First-principles data

- Pd3Ni3Ge2Si (P-62m): MACE-MPA-0 (machine-learned potential) formation energy -0.51 eV per atom
- In3Al2PSb4 (R3m): HSE06 theoretical band gap 0.25 eV
- cubic Ta₃Ir (Pm3̄n): HSE06 theoretical band gap 0.00 eV [expt.: band gap 0 eV (A15, a metal, no gap)]
- orthorhombic W₂IrCu (Cmmm): BEEF-vdW (remark: doubtful) Fermi-surface average of v_F 4.453 10⁵ m/s
- Ru2CuAl3 (Cmmm): mBEEF DOS within ~0.2 eV of E_F 0.299 states/eV per atom
- RbScO2 (P63/mmc), at 4.5 GPa: r2SCAN theoretical band gap 4.02 eV
- tetragonal CHN (I4mm), under an applied pressure of 4.5 GPa: LDA (remark: without LO-TO splitting) highest-frequency Γ mode without LO–TO splitting 2808 cm-1
- orthorhombic CaAg₂ (Imma): r2SCAN electron-phonon coupling constant λ 0.193, mean free path of electrons at 300 K 20.33 nm
- monoclinic ScInAl₂N₄ (Cm): PBEsol (remark: without LO-TO splitting) highest-frequency Γ mode without LO–TO splitting 691 cm-1
- triclinic PbHfSe₃ (P1̄): r2SCAN+rVV10+SOC (remark: doubtful: it includes the strain energy of another functional's geometry) formation energy -1.00 eV per atom
- orthorhombic Ca₂CdZnSe₄ (Amm2): r2SCAN+D4 low-frequency dielectric constant 8.1
- alpha-PbO2-type GeO₂, (001) in-plane biaxial strain of -1.5%: r2SCAN strain energy per atom 6.426 meV per atom, mean in-plane stress (negative in compression) -7.728 GPa
- trigonal Sr₃Ga₃Ge₂SbO₁₄ (P321): evGW@r2SCAN theoretical smallest valence-to-conduction band gap at the same k-point 6.326 eV
- orthorhombic Sc₂Al₂AsS₃ (Imm2): PBEsol DOS within ~0.4 eV of E_F 0.507 states/eV per atom, G_Hill 33.07 GPa, aggregate Young's modulus Y (VRH) 86.58 GPa, highest Γ-point phonon frequency of the simulation cell 320.9 cm-1, enthalpy of mixing ΔH_mix from the I4/mmm end members Sc₄AsS₃ and Al₄AsS₃ 93.98 meV per atom, Poisson's ratio (Hill) 0.309
- Sr2CaTe3 (P-3m1): PBEsol single-crystal elastic constant C13 26.58 GPa, single-crystal elastic constant C33 58.62 GPa, single-crystal elastic constant C44 30.84 GPa, Poisson's ratio (Hill) 0.246, polycrystalline longitudinal sound velocity 3.749 km/s, shear sound speed (polycrystalline) 2.176 km/s
- MnRh (Pm-3m), +0.8% biaxial strain in the (110) plane: r2SCAN cell volume per atom 13.9 Å3/atom [expt.: unstrained MnRh (Pm-3m): volume 14.20 Å³/atom (diffraction)]
- tetragonal Hg₂Zn₃S₄Se (I4̄m2): PBEsol harmonic average of the effective mass of holes over crystal directions 0.153 m_0
- orthorhombic MgZr₃Ir₂NiAl₂ (Amm2): AM05 formation energy -0.69 eV per atom
- monoclinic VOCl₂Br (C2/m): GW (G₀W₀@r2SCAN) theoretical smallest valence-to-conduction band gap at the same k-point 2.577 eV
- monoclinic CsRb₂InBr₂Cl₂ (P2/m): r2SCAN cell volume per atom 39.8 Å3/atom
- trigonal BaBeSbH (P3m1): r2SCAN average electron effective mass 0.67 m_0
- cubic Na₄Ca₄AsP₃ (P4̄3m): optB86b-vdW enthalpy of mixing ΔH_mix from the F4̄3m end members NaCaP and NaCaAs 1.664 meV per atom
- VP (P63/mmc), started as wurtzite: PET-MAD-S 1.6 (machine-learned potential) cell volume per atom 16.5 Å3/atom [expt.: volume 13.62 Å³/atom (diffraction)]
- tetragonal ordered Mg₀.₂Zn₀.₈Se (I4̄): mTASK average electron effective mass 0.20 m_0